Calculated properties

| crystal | space group | case | method | remark | volume [Å3/atom] | observed |
|---|---|---|---|---|---|---|
| tetragonal ClF4NO | #108 | under an applied pressure of 1 GPa | PBEsol+D3(BJ) | - | 13 | - |
| rhombohedral Al4NiRh2 | #166 | - | DFT (PBEsol) | - | 14 | - |
| triclinic C7H5NO5 | #2 | ε_biax = +0.8% in the (100) plane | HSE06+D3 | - | 10 | unstrained C7H5NO5 (P-1): volume = 10.21 Å³/atom (298 K, diffraction) |
| Ni7PdAl4 | Pm | - | HSE06 hybrid DFT | - | 12 | - |
| monoclinic C2H6Cd | #14 | - | rVV10 | - | 10 | volume = 11.16 Å³/atom (150 K, diffraction) |
| tetragonal AsBa2F2Hg2Sb | #99 | - | PET-MAD-S 1.6 (machine-learned potential) | - | 25 | - |
| RuAlO3 | R-3 | - | SevenNet-0 (machine-learned potential) | - | 10 | - |
| monoclinic AsSSc3 | #11 | - | PET-MAD-S 1.6 (machine-learned potential) | - | 20 | - |
| monoclinic NiPtTa | #12 | - | DFT (PBEsol) | - | 15 | - |
| In3GaSe3S | Cm | -2% biaxial strain in the (100) plane | MACE-MPA-0+D3(BJ) (machine-learned potential) | - | 27 | - |
| NiAg2Mn2O6 | R3 | at 6 GPa | HSE06 hybrid DFT | - | 11 | - |
| hexagonal GaMn3 | #194 | under an applied pressure of 6 GPa | DFT-LDA | not the ground state; doubtful | 11 | - |
| tetragonal BP | #136 | - | SevenNet-l3i5 (machine-learned potential) | - | 12 | BP (F-43m): volume = 11.68 Å³/atom (diffraction) |
| FePdSe4 | P21/c | - | PET-OMat-S (machine-learned potential) | - | 18 | - |
| monoclinic Cu2KP2Rb3 | #6 | - | PET-MAD-S 1.6+D3(BJ) (machine-learned potential) | - | 28 | - |
| D022 Al3Nb | - | ε_biax = +2% in the (110) plane | r2SCAN meta-GGA | - | 16 | - |
| TiRu5Al4 | P4/mmm | - | DFT (PBEsol) | - | 13 | - |
| monoclinic Ga4InN5 | #8 | - | MACE-MPA-0 (machine-learned potential) | - | 12 | - |
| Ni5Co2Pt4 | Cm | - | EAM (force field) | - | 12 | - |
| tetragonal Ge2SeTe | #123 | uniaxial [110] strain of +0.5% | r2SCAN+rVV10 | - | 24 | - |
| orthorhombic PW | - | uniaxial [010] strain of +0.75% | DFT (PBEsol) | - | 14 | unstrained PW (Pnma): volume = 14.39 Å³/atom (diffraction) |
| tetragonal Al4Ti | #87 | - | r2SCAN+D3(BJ)-ATM+SOC | - | 16 | - |
| orthorhombic Co2NbRu2Zr | #44 | - | r2SCAN meta-GGA | - | 14 | - |
| tetragonal HfIr4TiZn2 | #119 | ε_biax = +0.8% in the (001) plane | r2SCAN meta-GGA | - | 15 | - |
| B3 MgSe | - | ε_biax = +3% in the (001) plane | DFT (PBEsol) | - | 26 | - |
| cubic Po3Sc4Te | #221 | - | optB88-vdW | - | 28 | - |
| monoclinic AuCu3Pd6 | #5 | - | DFT (PBEsol) | - | 14 | - |
| tetragonal AuCo2Hf2 | #127 | - | HSE06 hybrid DFT | - | 16 | - |
| C6H3F5O3Se | P-1 | at 1 GPa | r2SCAN+D3(BJ) | - | 11 | - |
| monoclinic CoNi6PtSi8 | #6 | ε_biax = -2% in the (001) plane | DFT (PBEsol) | - | 12 | - |
| L10 CoPt | #123 | ε_biax = -1.5% in the (001) plane | PET-OMat-S (machine-learned potential) | - | 13 | unstrained CoPt (P4/mmm): volume = 13.34 Å³/atom (diffraction) |
| monoclinic Mg2Se3TeZn2 | #5 | - | r2SCAN meta-GGA | - | 26 | - |